Simulation summary

We ran HSE06@PBE on the (110) surface of rock-salt CsF in Fm-3m (8.4 Å film) and found that its electron affinity χ is 0.7 eV.
We ran MACE-MPA-0 (machine-learned potential) on In3P2As in P3m1, no. 156 and found that its volume per atom is 28 Å^3/atom.
When IrCoGe2 in P21 is calculated with MACE-MPA-0 (machine-learned potential), the volume per atom is 14 Å^3/atom.
When a sheet of BiI3-type FeCl3 (3L) is calculated with rVV10 (remark: not the ground state), the IP is 7.3 eV.
We ran PBE on SiCO4 in C2221, no. 20 and found that its transverse elastic wave velocity in the polycrystal is 4.861 km/s and its Debye temperature (elastic) is 719.5 K.
When a neutral Te-on-Se antisite (site 2 of 2) in In3GaTe2Se2 in P3m1 (32-atom cell, from the pure elements) is calculated with PBE+D3(BJ), the formation enthalpy is 0.4 eV.
We ran r2SCAN+rVV10 on a sheet of Zr3TaSe8 in P2/m, no. 10 (layer count 1) and found that its theoretical band gap is 0.0 eV.
We ran WC on the point defect N_i (q = 0) in TaW in Cmmm, no. 65 (W-rich environment, 32 atoms per supercell) (remark: doubtful: it includes the strain energy of another functional's geometry) and found that its formation enthalpy is -1.8 eV.
When the point defect Al_Ni (q = 0) in NiAl7 in P-1, no. 2 (periodic cell with 32 atoms) is calculated with PBEsol, the mean outward relaxation of the nearest neighbours around the defect is 0.074 Å and the maximum host-atom displacement is 0.136 Å.
When the (11-20) surface of Ca2NCl in R-3m (5.4 Å film) is calculated with PBEsol, the surface energy per unit area is 1.1 J m-2.
We ran HSE06@PBE on Sb4Se3Te3 in Pm, no. 6 and found that its theoretical band gap is 0.6 eV. In experiments on Sb2Se1.5Te1.5 (alloy), the optical gap is 0.09 eV (optical properties).
We ran HSE06 on a sheet of PbCdI4 in P2/m, no. 10 (2L) and found that its theoretical band gap is 3.0 eV.
When the (11-20) WC-type NbN surface in P-6m2, no. 187 (13.2 Å thick film) is calculated with LDA, the D(E) averaged from about 0.2 eV below to about 0.2 eV above E_F is 0.376 states/eV per atom.
When the point defect V_Zn (q = 0) (site 2 of 6) in Zn3S2Se in P3m1, no. 156 (periodic cell with 36 atoms) is calculated with PBEsol (remark: doubtful: the moment doesn't fit the electron count, so bands are partly filled on this k-mesh), the theoretical widest gap in the density of states around E_F is 1.439 eV and the theoretical energy separation between the highest filled and lowest empty states is 0.000 eV.
We ran PBEsol on Pb3Ti2SnO9 in P4mm, no. 99 and found that its lattice parameter a is 3.943 Å and its unit-cell edge length c is 12.43 Å.
We ran LDA on the (010) Cd2HgSeTe2 surface in Imm2, no. 44 (4.6 Å thick film) (remark: doubtful: it includes the strain energy of another functional's geometry) and found that its surface energy per unit area is 0.3 J m-2.
When the point defect V_Sn (q = 0) in SnSiGe2 in R3m, no. 160 (28-atom supercell, referenced to the pure elements) is calculated with SCAN (remark: doubtful: it includes the strain energy of another functional's geometry), the formation enthalpy is 2.6 eV.
We ran r2SCAN+D3(BJ) on MgBiSbO6 in P42nm and found that its conduction-band effective mass is 0.25 m0.
When the point defect As_Se (site 5 of 6) in TaWSSe3 in Pm, no. 6 (As doping level: 16.7%) is calculated with PBE+D3(BJ), the lattice parameter a is 5.772 Å, the unit cell dimension b is 3.252 Å, the unit-cell edge length c is 12.67 Å, the average distance from the dopant site to its 3 nearest neighbors is 2.670 Å and the ΔV_atom/V_atom is -0.951 %.
When HfTe2 in P-3m1, no. 164 is calculated with PBE+D3(BJ), the lattice parameter a is 3.883 Å and the unit-cell edge length c is 6.545 Å. Experimentally, it has a = 3.951, c = 6.658 Å.
When VSi3C4 in P3m1 is calculated with PBE, the D(E) averaged from about 0.4 eV below to about 0.4 eV above E_F is 0.254 states/eV per atom, the spin polarization near the Fermi level is 9.48 % and the max. atomic spin moment m_s is 0.369 Bohr magnetons.
We ran LDA on the (11-20) MgCdSe2 surface in P3m1, no. 156 (6.4 Å thick film) (remark: doubtful: it includes the strain energy of another functional's geometry) and found that its surface energy per unit area is 0.5 J m-2.
We ran PBE+D3(BJ) on the point defect Bi_Sn (site 3 of 3) in Sn3SSe5 in P3m1, no. 156 (1/12 substitution) and found that its lattice parameter a is 3.821 Å, its unit-cell edge length c is 18.04 Å, its average distance from the dopant site to its 6 nearest neighbors is 2.833 Å and its ΔV_atom/V_atom is 0.481 %.
When Hf2Ti2C3N in R3m is calculated with r2SCAN, the D(E) averaged from about 0.4 eV below to about 0.4 eV above E_F is 0.176 states/eV per atom.